rev-vdW-DF2 run on Hf2Zr4Si3 (space group Amm2) finished: volume = 19.4 Å³/atom
PBEsol+D3(BJ) run on aluminium phosphide (AlP) (space group P4_2/mnm), (001) face, 7.8 Å thick film (remark: doubtful: it includes the strain energy of another functional's geometry) finished: surface energy per unit area = 1.17 J m-2
GGA-PBEsol run on Mn5Co6Ge (space group Immm) finished: net magnetic moment μ = 1.75 μ_B/atom
DFT-LDA run on V4AuCuC2 (space group P-6m2) finished: mean density of states in a window of roughly ±0.4 eV centred on E_F = 0.693 states/eV per atom
HSE run on K2MnH6 (space group Fm-3m) finished: maximum site-projected spin moment = 2.672 Bohr magnetons
r²SCAN run on Cu7Zn2, (10-10) film, about 12 Å thick, with Au for the outermost Cu finished: mean density of states in a window of roughly ±0.2 eV centred on E_F = 0.339 states/eV per atom
PET-OMat-S (machine-learned potential) run on LaScNi2Ga2 (space group P-3m1) finished: lowest optical phonon frequency at Γ (imaginary shown as negative) = 73.24 cm-1
HISS run on CaCu4In (space group F-43m), Zr_Ca, 1 of 4 replaced finished: mean density of states in a window of roughly ±0.4 eV centred on E_F = 0.271 states/eV per atom
vdW-DF-C09 run on KTO (KTaO3) (space group Pm-3m), Ag_Ta, 1 of 8 replaced (remark: doubtful) finished: net spin magnetic moment per cell = 0.465 Bohr magnetons, maximum site-projected spin moment = 0.183 Bohr magnetons
HSE06@PBE run on wurtzite GaP (space group P63mc), (11-20) surface, 3.8 Å film finished: electron affinity χ = 3.52 eV [observed: GaP (F-43m): electron affinity 4 eV (300 K)]
r²SCAN run on InBiO4 (space group Cmmm), S substituting for O (next to 2 Bi and 1 In), 1 in 16 finished: a = 6.798 Å, cell parameter along the b axis = 7.345 Å, lattice parameter c = 3.375 Å, mean dopant–neighbour distance over the 3 closest atoms = 2.473 Å, change in average atomic volume = 5.047 %
DFT-LDA run on HfMoGe (space group Pnma) finished: mean density of states in a window of roughly ±0.4 eV centred on E_F = 0.474 states/eV per atom
r²SCAN run on Sc2ZnGa (space group P4/mmm), In substituting for Ga, 1 in 8 finished: energy of substitution = 0.42 eV
optB86b-vdW run on Pd6AlIn (space group Fm-3m) finished: calculated VBM–CBM gap = 0.00 eV
HSE run on NiAuAgIn2 (space group P3m1), V_In× (next to 3 Ag, 3 Au, 3 In and 2 Ni), 30-atom supercell finished: mean density of states in a window of roughly ±0.4 eV centred on E_F = 0.369 states/eV per atom
HSE run on GaAl2N3 (space group Cc) finished: calculated minimum vertical band gap = 4.652 eV [observed: GaAl2N3 (alloy, P63mc): band gap 4.87 eV (film, optical transmittance and reflectance)]
HSE run on Ni2CuAl3 (space group P4/mmm), Au_Cu, 1 of 4 replaced finished: mean density of states in a window of roughly ±0.4 eV centred on E_F = 0.221 states/eV per atom
MACE-MPA-0 (machine-learned potential) run on Zr3Co2PdAl3 (space group P-62m) finished: lowest optical phonon frequency at Γ (imaginary shown as negative) = 97.09 cm-1
HSE run on Sr2Pt2In (space group C2/c), (100) face, 14.9 Å thick film finished: work function φ = 2.86 eV
HSE run on CrIr2Rh (space group I4/mmm) (remark: doubtful: it includes the strain energy of another functional's geometry) finished: E_form = -0.06 eV atom⁻¹
HSE06+D3(BJ) run on orthorhombic copper germanate, As_Ge, 1 of 8 replaced (remark: not the ground state) finished: calculated maximum gap around the Fermi energy = 2.553 eV, net spin magnetic moment per cell = 6.997 Bohr magnetons, maximum site-projected spin moment = 0.746 Bohr magnetons [observed: undoped CuGeO3 (Pmma): optical gap 3.5 eV (roughly, at an unstated temperature, from the absorption edge)]
GGA-PBEsol run on Ti3Ni4 (space group R-3), Lu_Ti, 1 of 12 replaced finished: energy of substitution = 0.30 eV
BEEF-vdW run on Sn2Se3Te (space group Pmn21) finished: calculated VBM–CBM gap = 0.00 eV
rVV10 run on PtNb2Se6 (space group C2/m), O_i×, 27-atom supercell, elemental reference states finished: formation energy E_f = -0.75 eV